formula  space group  system  method  remark  result  observed
NiAg3  Pmmm, orthorhombic  -  MACE-MPA-0 (machine-learned potential)  doubtful: it relaxed to a cell whose proportions differ from the given one's by over 8%  Hill shear modulus 31.10 GPa; VRH Young's modulus 84.36 GPa; Voigt-Reuss-Hill Poisson ratio ν_VRH 0.356; longitudinal wave speed c_L in a polycrystal 3.777 km/s; transverse sound velocity v_t of the polycrystalline aggregate 1.785 km/s; Debye temperature from elastic constants 236.1 K  -
rock-salt GaTe  Fm-3m, cubic  biaxially strained by +0.75% in the (001) plane  r2SCAN meta-GGA  -  lowest ω_opt(Γ) (< 0 if imaginary) 60.07 cm^-1  -
Ba2MgS2Cl2  I4/mmm  -  MS1  -  electron effective mass m* 0.82 m_e  -
PdTe5  P2/m  -  PET-OMAD-S (machine-learned potential)  -  atomic volume 27.5 Å³/atom  -
InBi  I4/m  -  r2SCAN meta-GGA  -  atomic volume 30.4 Å³/atom  InBi (P4/nmm): volume 29.88 Å³/atom (diffraction)
Cs3Ag2Cl  P4/mmm  -  rev-vdW-DF2  -  lowest ω_opt(Γ) (< 0 if imaginary) 24.89 cm^-1  -
Ca5As8  C2/m, monoclinic  -  DFT-LDA  -  hole effective mass (harmonic mean over directions) 0.231 m_e  -
LiCuTe  F-43m, cubic  -  RPA@r2SCAN  -  E_form -0.63 eV/atom  -
In2S  Cmcm  -  r2SCAN meta-GGA  -  near-Fermi-level density of states (DOS, window half-width ≈ 0.2 eV) 0.192 states/eV per atom  -
Pb2CaAsBr2Cl  P4/mmm, tetragonal  in the Pb2CaSbBr2Cl lattice  DFT-LDA  -  lowest ω_opt(Γ) (< 0 if imaginary) -72.13 cm^-1  -
CsHBrI  Pm, monoclinic  -  r2SCAN meta-GGA  -  atomic volume 43.4 Å³/atom  -
Mg4AgPt3Sb4  P-43m, cubic  -  r2SCAN meta-GGA  -  E_form -0.67 eV/atom  -
ordered Mg0.5Cd0.5Se  Pc, monoclinic  -  r2SCAN meta-GGA  -  atomic volume 26.4 Å³/atom  -
CaMnBr5Cl  P1, triclinic  -  rVV10  -  electron effective mass m* 0.95 m_e  -
AuPdIn  C2/m, monoclinic  -  AM05  -  theoretical bandgap energy 0.00 eV  -
ZrMo2B2  I4/mmm, tetragonal  -  SevenNet-0 (machine-learned potential)  -  atomic volume 13.0 Å³/atom  -
1T-HfSe2  -  -  HSE06+D3(BJ)  without LO-TO splitting  top zone-centre optical mode 235 cm^-1  -
Rb2ZrBr6  I4/m, tetragonal  -  DFT (PBEsol)  -  lowest ω_opt(Γ) (< 0 if imaginary) 16.66 cm^-1; average high-frequency dielectric constant 3.626; n_∞ (orientational average) 1.904; extraordinary minus ordinary refractive index -0.005  -
Cu3PSe4  P-43m  -  DFT (PBEsol)  without LO-TO splitting  top zone-centre optical mode 309 cm^-1  -
ScCo2Ag  P4/mmm  -  SCAN+rVV10  doubtful: it relaxed to a cell whose proportions differ from the given one's by over 8%  atomic volume 14.6 Å³/atom  -
Li2ThGeSe2S2  P2/m, monoclinic  -  DFT (PBEsol)  -  B_0 45 GPa  -
TeSe2  R-3m, rhombohedral  biaxially strained by +2% in the (0001) plane  HSE06+D3(BJ)  -  theoretical smallest direct gap 0.264 eV  -
CoPdPt2N  P4/mmm, tetragonal  -  DFT-LDA  -  atomic volume 12.5 Å³/atom  -
InAu2Bi  Pm  -  MS1  -  near-Fermi-level density of states (DOS, window half-width ≈ 0.2 eV) 0.379 states/eV per atom; ⟨v_F⟩ 9.770 10⁵ m/s  -
Fe2P-type Ni2P  -  -  HSE06 hybrid DFT  -  theoretical bandgap energy 0.00 eV  band gap 0 eV (metallic, no gap)
TaNbCN  P6_3mc, hexagonal  -  r2SCAN meta-GGA  -  near-Fermi-level density of states (DOS, window half-width ≈ 0.2 eV) 0.286 states/eV per atom  -
SrCdSi  P6_3/mmc, hexagonal  in the SrAgSi lattice  DFT (PBEsol)  doubtful  phonon contribution to the c-axis resistivity at 300 K 249.1 micro-ohm cm; average distance an electron travels between collisions at 300 K 4.238 nm  -
AgTaO3  C2/m, monoclinic  biaxially strained by +1.6% in the (010) plane  PET-OMAD-S (machine-learned potential)  -  atomic volume 14.6 Å³/atom  unstrained AgTaO3 (R3c): volume 12.10 Å³/atom (diffraction)
Mg4TaO5  I4/m, tetragonal  -  WC  -  near-Fermi-level density of states (DOS, window half-width ≈ 0.2 eV) 0.511 states/eV per atom  -
TiNbB4  Pmmm, orthorhombic  superlattice, 1/1 stacking  r2SCAN+SOC  -  atomic volume 8.9 Å³/atom  -
Ni3Cu2Ga  P2/m, monoclinic  -  HSE06 hybrid DFT  doubtful: it relaxed to a cell whose proportions differ from the given one's by over 8%  atomic volume 11.4 Å³/atom  -
HfZr2NbN4  Pmmm  -  DFT (PBEsol)  -  Debye temperature from elastic constants 618.5 K  -